Calculations on BiCaLi [No. 216] with revPBE yield an effective mass of electrons of 0.14 m_0.
With PBE, we obtain for ordered Pd2Ge0.5Si0.5 [No. 174] ((0001) plane strained biaxially by -2.25%) an atomic volume of 15 Å3/atom.
With PBE, we obtain for NbO2 [No. 12] (fixed VO2 cell) an electronic density of states near the Fermi level (within about 0.4 eV) of 0.125 states/eV per atom.
With r2SCAN, we obtain for 15R-SiC ((0001) plane strained biaxially by -1%) an atomic volume of 10 Å3/atom. As measured, unstrained SiC (P3m1) has a volume of 10.34 Å³/atom (diffraction).
With PET-OMAD-S+D3(BJ) (machine-learned potential), we obtain for Mo4S4Se3Te [No. 156] a wavenumber of the lowest-lying optical phonon at the Brillouin zone centre (negative if imaginary) of 23.07 cm⁻¹.
With MACE-MPA-0 (machine-learned potential), we obtain for ordered Ga0.5Al0.5N [No. 156] (-1.5% uniaxial deformation along [1-100]) a strain energy per atom of 2.176 meV/atom and a uniaxial tensile stress (negative in compression) of -4.144 GPa.
Calculations on Sn2LaKO6 [No. 123] (initial space group Cm) with MACE-MPA-0+D3(BJ) (machine-learned potential) yield an atomic volume of 14 Å3/atom.
With r2SCAN, we obtain for Co3Pd3In2Sb2 [Pmm2] an electronic density of states near the Fermi level (within about 0.2 eV) of 0.547 states/eV per atom, a spin polarisation of the electronic states near the Fermi level of -23.09 % and a max. atomic spin moment ms of 1.683 Bohr magnetons.
With PBEsol, we obtain for AlZr2N MAX phase ((0001) plane strained biaxially by -1%) an electronic density of states near the Fermi level (within about 0.2 eV) of 0.391 states/eV per atom.
With PBE, we obtain for SnSrN2 [No. 129] a theoretical density of 5.680 g/cm3, an avg. NN distance rNN of 2.192 angstrom, a cell length a of 4.017 angstrom, a lattice parameter c of 8.490 angstrom and a mean Sn-site bond distance (CN = 5) of 2.173 angstrom.
With HSE06@PBE, we obtain for HgCd4Mg3S8 [No. 6] (fixed Mg3Cd4HgSe8 cell) a theoretical energy band gap of 2.0 eV.
With r2SCAN+D4, we obtain for Ga2AlP2As [P3m1] an E_f of -0.6 eV/atom.